Calculated properties

[LDA] cubic perovskite rubidium manganese trifluoride, (001) in-plane biaxial strain of +2.4%: net moment = 0.00 μB/atom
[rSCAN] vanadium tantalum niobium oxide (VTa2NbO8) (Cmmm): net moment = 0.30 μB/atom
[LDA] CsCl-type TiRh: density of states within about 0.2 eV of the Fermi level = 1.399 states/eV per atom, mean Fermi velocity = 3.610 10⁵ m/s
[PBEsol] yttrium scandium indium nitride (Y2Sc2InN5) (R3m), uniaxial [0001] strain of -1.5%: lattice constant a = 3.325 Å, lattice constant c = 39.42 Å, density = 5.973 g/cm³, mean distance to the nearest neighbour = 2.307 Å, shortest distance from Y to its first shell of neighbours = 2.351 Å, longest distance from Y to its first shell of neighbours = 2.393 Å
[PBE+D3(BJ)] MoVS4 (P-6m2), -1.2% biaxial strain in the (0001) plane: volume = 16.5 Å³/atom
[LDA] SrHfO3 (P4/mbm) (remark: doubtful: it includes the strain energy of another functional's geometry): energy relative to the I4/mcm structure = 8.18 meV/atom
[HSE06@PBE] h-boron nitride, (0001) in-plane biaxial strain of -4.5%: calculated smallest direct gap = 5.247 eV; vs measured: BN (hexagonal (h-BN), P63/mmc): smallest direct gap 6.4 eV (film, 300 K, photocurrent spectroscopy)
[CHGNet 0.3.0 (machine-learned potential)] hafnium titanium vanadium oxide (HfTi2VO8) (Cmmm): volume = 11.1 Å³/atom